First-principles data

MACE-MPA-0 (machine-learned potential) predicts that tetragonal In8CoSc2 (P4/mmm, No. 123) has an elastic modulus C44 of 26.83 GPa, a Voigt-Reuss-Hill Poisson ratio ν_VRH of 0.310, a vL (polycrystal) of 3.769 km s⁻¹, a vt (polycrystal) of 1.978 km s⁻¹ and a Debye temperature (elastic) of 234.1 K. HSE06 gives tetragonal Ni7Fe2Mn5 (P4/mmm, No. 123) ((001) biaxial strain, ε = +3.6%) a density of states N(E) averaged over approximately EF ± 0.4 eV of 0.160 states/eV per atom, a spin polarization near EF of 40.36 % and a largest local magnetic moment (spin contribution) of 4.043 μB. TM gives tetragonal MnMg3N2O (P4/mmm, No. 123) an E_f of -1.2 eV/atom. PBEsol gives monoclinic GaAl2InAs2P2 (Cm, No. 8) an E_f of -0.4 eV/atom. HSE06+D3(BJ) predicts that triclinic C14H4Br6N4 (P-1, No. 2) has a lowest zone-center optical phonon frequency (negative if imaginary) of 34.37 1/cm. r²SCAN+D3(BJ) predicts that orthorhombic OsCl4 (Cmmm, No. 65) ((001) biaxial strain, ε = +2%) has an average volume per atom of 24 A^3/atom. PBEsol predicts that IrCu4Ag4 (I4/mmm) has an elastic modulus C33 of 205.6 GPa, an elastic modulus C44 of 70.87 GPa, a Voigt-Reuss-Hill Poisson ratio ν_VRH of 0.367, a vL (polycrystal) of 4.376 km s⁻¹, a vt (polycrystal) of 2.008 km s⁻¹ and a Debye temperature (elastic) of 279.1 K. HSE06 gives SrMgSn2Se4 (Imma) (Imma order with 46% unlike pairs) a calculated bandgap of 1.2 eV. PET-OMat-S (machine-learned potential) predicts that CuAlS2 (P42/m) has an average volume per atom of 25 A^3/atom. As measured, CuAlS2 (I-42d) has a volume of 18.57 Å³/atom (diffraction). PET-OMat-S (machine-learned potential) gives tetragonal CoMn3Y2Si4 (P-4m2, No. 115) an E_f of -0.7 eV/atom. rSCAN predicts that NiPt3 (P4/mmm) (remark: not the ground state; doubtful) has an average volume per atom of 14 A^3/atom. PBEsol gives orthorhombic PbCl2 an average volume per atom of 26 A^3/atom. Measurements on it find a volume of 25.91 Å³/atom (diffraction). r²SCAN gives monoclinic Ni3S (C2/m, No. 12) (under 10 GPa pressure) a density of states N(E) averaged over approximately EF ± 0.2 eV of 0.862 states/eV per atom. PBEsol predicts that rhombohedral Zr3PO (R-3, No. 148) has an E_f of -1.6 eV/atom. HSE06 predicts that monoclinic Zn3CaO4 (Cm, No. 8) (ordered, space group P1, 46% unlike pairs) (remark: doubtful: it includes the strain energy of another functional's geometry) has an energy relative to the ordered Cm structure of -21.90 meV atom⁻¹. r²SCAN gives tetragonal CdSnSe2 (P4/mmm, No. 123) an average volume per atom of 25 A^3/atom. HSE06 predicts that tetragonal MgSbAlTe4 (I-4, No. 82) has an effective mass of electrons of 0.43 m_e. PBEsol predicts that monoclinic Cu4PbCaO6 (P2_1/m, No. 11) (remark: doubtful: the k-mesh, or the interpolation on it, may be too coarse) has an arithmetic mean of the Voigt and Reuss shear moduli of 22.96 GPa and a Young's modulus E in the Hill approximation of 61.92 GPa. PBEsol predicts that Nb2Ti2BiSb (I4mm) has a density of states N(E) averaged over approximately EF ± 0.2 eV of 0.805 states/eV per atom. r²SCAN gives orthorhombic ZnPdLa (Pnma, No. 62) a lattice parameter a of 7.192 Å, a length of lattice vector b of 4.427 Å, a c lattice constant of 8.115 Å, a volumetric mass density of 7.987 g/cm³, a nearest-neighbor distance averaged over all atoms of 2.784 Å and a distance from zinc to the closest atom in its first coordination shell of 2.692 Å. HSE06 predicts that cubic TiYF6 (Fm-3m, No. 225) has a largest local magnetic moment (spin contribution) of 0.909 μB. HSE06@PBE predicts that anti-K2NiF4-type K4OBr2 (+3% [110] uniaxial strain) has a calculated smallest direct gap of 2.482 eV. LAK predicts that orthorhombic Al4Ni3Co (Pmmm, No. 47) (biaxially strained by +2% in the (100) plane, cell otherwise fixed) has a density of states N(E) averaged over approximately EF ± 0.2 eV of 0.452 states/eV per atom. PBEsol predicts that Au8Zn2Al (C2/m) (-3% biaxial strain in the (100) plane, other dimensions held) has a density of states N(E) averaged over approximately EF ± 0.4 eV of 0.258 states/eV per atom, a strain energy per atom of 34.07 meV atom⁻¹ and an average in-plane normal stress (+ tensile, − compressive) of -12.16 GPa.